First-principles data

| Compound | Space group | System | Theory | Remark | Result | experimental value |
|---|---|---|---|---|---|---|
| Ga2AsP | P-4m2 | 4 + 4 superlattice | HSE06@PBE | - | computed bandgap 1.8 eV | Ga2AsP (alloy, F-43m): band gap 2.0 eV (300 K) |
| FeCoPd | P3m1 | - | DFT-PBE | - | magnetic moment per atom 1.6 μB/atom | - |
| Th2P2SeS | P21/m | 2 + 2 superlattice | DFT-r2SCAN | doubtful: the cells may differ in a second way, such as a distortion that only some of them made, so their differences needn't come from the stated change | density of electronic states g(E) within roughly 0.4 eV on either side of the Fermi level 0.220 states/eV per atom | - |
| BaSrMoWO6 | P4mm | 1 + 1 superlattice | DFT-r2SCAN | - | density of electronic states g(E) within roughly 0.4 eV on either side of the Fermi level 0.349 states/eV per atom | - |
| TiS2 | - | two-dimensional structure, two layers, turned 180°, S over S | PBE+D3(BJ) | - | unit cell dimension a 3.362 Å; mean distance to the closest neighbouring atom 2.411 Å; out-of-plane distance between the outermost atoms 8.993 Å; distance between the centres of the two layers 6.124 Å | - |
| Pb2CGe | R3m | - | DFT-PBEsol | - | enthalpy of formation 1.0 eV/atom | - |
| Cd2AsI | - | sheet, two layers, parallel, I over As | rSCAN | - | valence band maximum below the vacuum level 4.4 eV | - |
| Cs2CdPbF6 | R-3m | 2 + 2 superlattice | PET-MAD-S 1.6 (machine-learned potential) | - | incompressibility 51 GPa | - |
| InS | - | sheet, two layers, turned 180°, S over a hollow | r²SCAN+D3(BJ) | - | valence band maximum below the vacuum level 6.3 eV | - |
| PbI2 | - | sheet, two layers, turned 180°, I over I | DFT (LDA) | - | electron affinity (EA) 4.0 eV | - |
| Pd2GeSi | Pmn21 | - | PW91 | - | enthalpy of formation -0.5 eV/atom | - |
| AlGaPAs | Pmm2 | 1 + 1 superlattice | DFT (LDA) | - | directional harmonic mean hole mass ⟨1/mh*⟩⁻¹ 0.212 m_0 | - |
| BaFCl | P4/nmm | - | DFT-PBEsol | - | static dielectric constant κ 9 | - |
| A-type Y2O3 | P-3m1 | - | DFT-PBE | - | directional harmonic mean hole mass ⟨1/mh*⟩⁻¹ 0.904 m_0 | - |
| AlInMnNi | P4/mmm | 2 + 2 superlattice | PET-OMat-S (machine-learned potential) | - | elastic constant C44 78.07 GPa; Hill-averaged Poisson ratio 0.273; longitudinal wave velocity of the polycrystalline aggregate 5.012 km/s; isotropic aggregate VS 2.802 km/s; Debye temperature from elastic constants 381.6 K | - |
| InGaSSe | - | two-dimensional structure, two layers, parallel, S over a hollow | PBE+D3(BJ) | doubtful | valence band maximum below the vacuum level 5.3 eV | - |